{"compound": "Cs2TlAlCl6", "space_group": "Fm-3m", "system": "-1.5% biaxial strain in the (111) plane", "method": "GLLB-SC", "reciprocal of the direction-averaged inverse hole effective mass [m0]": 1.415}
{"compound": "ordered Cs2Mg0.5Cd0.5Pb", "space_group": "C2/m, #12", "method": "DFT (r2SCAN)", "elastic Debye temperature θD [K]": 91.76}
{"compound": "CuS2O7", "space_group": "P-1, #2", "method": "B3PW91", "magnetization M [Bohr magnetons per atom]": 0.10}
{"compound": "Sr-Ag-Bi compound SrAgBi", "space_group": "P-6m2, #187", "method": "WC", "mean atomic volume [Å³/atom]": 30.1, "experimental value": "SrAgBi (P63/mmc): volume 29.10 Å³/atom (diffraction)"}
{"compound": "La-Ag-Sn compound La5Ag4Sn", "space_group": "P4/mmm, #123", "method": "DFT (r2SCAN)", "mean atomic volume [Å³/atom]": 28.3}
{"compound": "Mg2CuInSe4 (magnesium copper indium selenide)", "space_group": "P1, #1", "system": "P1 chemical order, 50% hetero-pairs", "method": "hybrid DFT (HSE06)", "calculated bandgap [eV]": 1.09}
{"compound": "La3Y2GaO9", "space_group": "P3m1", "method": "hybrid DFT (HSE06)", "calculated min. direct gap [eV]": 2.697}
{"compound": "LiAsO2 (lithium metaarsenite)", "space_group": "P4/nmm, #129", "method": "HSE06+D3", "calculated bandgap [eV]": 1.80}
{"compound": "delta-NbNi3", "system": "uniaxial strain ε = -1% along [100]", "method": "DFT (PBEsol)", "mean atomic volume [Å³/atom]": 11.8, "experimental value": "unstrained NbNi3 (Pmmn): volume 12.44 Å³/atom (diffraction)"}
{"compound": "SrGa2 (strontium digallide)", "space_group": "P6/mmm, #191", "system": "+4.5% strain along [1-100], no Poisson relaxation", "method": "PBEsol+D3(BJ)", "calculated bandgap [eV]": 0.00}
{"compound": "Mn-Co-Al compound MnCo4Al5", "space_group": "P4/mmm, #123", "system": "fixed MnCo4Ga5 cell", "method": "optPBE-vdW", "average DOS within approximately ±0.2 eV of the Fermi level [states/eV per atom]": 0.423, "spin polarization near the Fermi level [%]": 4.70, "maximum local spin moment [Bohr magnetons]": 2.180}
{"compound": "KMnVF6 (potassium manganese vanadium fluoride)", "space_group": "P312, #149", "system": "biaxial ε∥ = -2%, (0001) plane", "method": "DFT (r2SCAN)", "calculated bandgap [eV]": 0.99}
{"compound": "Pt-Au compound Pt5Au", "space_group": "Cmmm, #65", "method": "DFT (r2SCAN)", "calculated bandgap [eV]": 0.00}
{"compound": "Fe3Ge", "space_group": "Pm-3m", "method": "DFT-LDA", "mean atomic volume [Å³/atom]": 11.1, "experimental value": "Fe3Ge (P63/mmc): volume 12.21 Å³/atom (diffraction)"}
{"compound": "hcp aluminium", "space_group": "P63/mmc, #194", "system": "sheared by +3.6% between the [0001] and [11-20] axes", "method": "hybrid DFT (HSE06)", "calculated bandgap [eV]": 0.00, "experimental value": "unstrained Al (Fm-3m): band gap 0 eV (a metal, no gap)"}
{"compound": "Na2Se5 (sodium selenide)", "space_group": "C2/m, #12", "system": "sheared by +1.5% between the [001] and [010] axes", "method": "DFT (PBEsol)", "threshold energy for strong absorption (10 per micrometer) [eV]": 0.848, "reflectivity at 589 nm [%]": 48.65, "refractive index at a wavelength of 589 nm": 3.860, "extinction coefficient k at 589 nm": 2.540, "refractive index at a wavelength of 193 nm": 1.508, "extinction coefficient k at 193 nm": 1.426}